DFT-PBE gives the (11-20) surface of L11 NiCu (R-3m, No. 166) (7.5 Å thick film) an average nearest-neighbour interatomic distance of 2.432 Å, a slab thickness between the outermost nuclei of 6.247 Å and a shortest interatomic distance d_min of 2.369 Å.
WC predicts that the (100) surface of TiTaSi2 (Immm, No. 71) (5.4 Å thick film) (remark: doubtful: it includes the strain energy of another functional's geometry) has a γ_surf of 2.25 J m⁻².
DFT-PBEsol predicts that the (11-20) surface of InAlN2 (P3m1, No. 156) (5.0 Å thick film) has an average nearest-neighbour interatomic distance of 1.906 Å, a slab thickness between the outermost nuclei of 3.590 Å and a shortest interatomic distance d_min of 1.814 Å.
DFT-PBE predicts that the (110) surface of TaW2Mo2 (I4/mmm, No. 139) (4.5 Å thick film) has an average nearest-neighbour interatomic distance of 2.578 Å, a slab thickness between the outermost nuclei of 2.230 Å and a shortest interatomic distance d_min of 2.545 Å.
PET-MAD-S 1.6+D3(BJ) (machine-learned potential) gives the (010) surface of cotunnite-type CaH2 (Pnma, No. 62) (5.3 Å thick film) a γ_surf of 0.89 J m⁻².
rSCAN predicts that a two-dimensional crystal of 1T-HfSe2 (P-3m1, No. 164) (1 monolayer) has a calculated minimum direct energy gap of 1.775 eV. As measured, bulk HfSe2 (1T, P-3m1) has a smallest direct gap of 2.02 eV (reflectivity).
DFT-PBE predicts that a neutral barium vacancy (V_Ba) in BaSrTi2O6 (P4mm, No. 99) (relative to the pure elements, supercell of 40 atoms) has a defect formation enthalpy ΔHf of 8.28 eV.
DFT-PBEsol predicts that TaNb2N3 (Amm2) has a N(E) within ~0.4 eV of EF of 0.146 states/eV per atom.
DFT-PBE predicts that the (100) surface of AgInSe2 (P4/nmm) (3.9 Å film) (remark: doubtful: it includes the strain energy of another functional's geometry) has a γ_surf of 0.11 J m⁻².
DFT-PBE predicts that the (10-10) surface of Zr2CO (R-3m) (5.7 Å film) has a N(E) within ~0.2 eV of EF of 0.595 states/eV per atom.
SCAN gives BN (P-6m2) (remark: doubtful: it includes the strain energy of another functional's geometry) a formation enthalpy of -1.45 eV per atom. Measurements on BN (phase not stated) find a formation enthalpy of -254.1 kJ/mol (298 K).
DFT (r2SCAN) predicts that Pt has a lattice parameter along the a axis of 3.940 Å, a density of 21.19 g/cm3, an average nearest-neighbour interatomic distance of 2.786 Å and a Pt–neighbour distance averaged over the 12 closest atoms of 2.786 Å. Experiment gives it a = 3.924 Å (fcc) and a density of 21.45 g/cm³ (native platinum).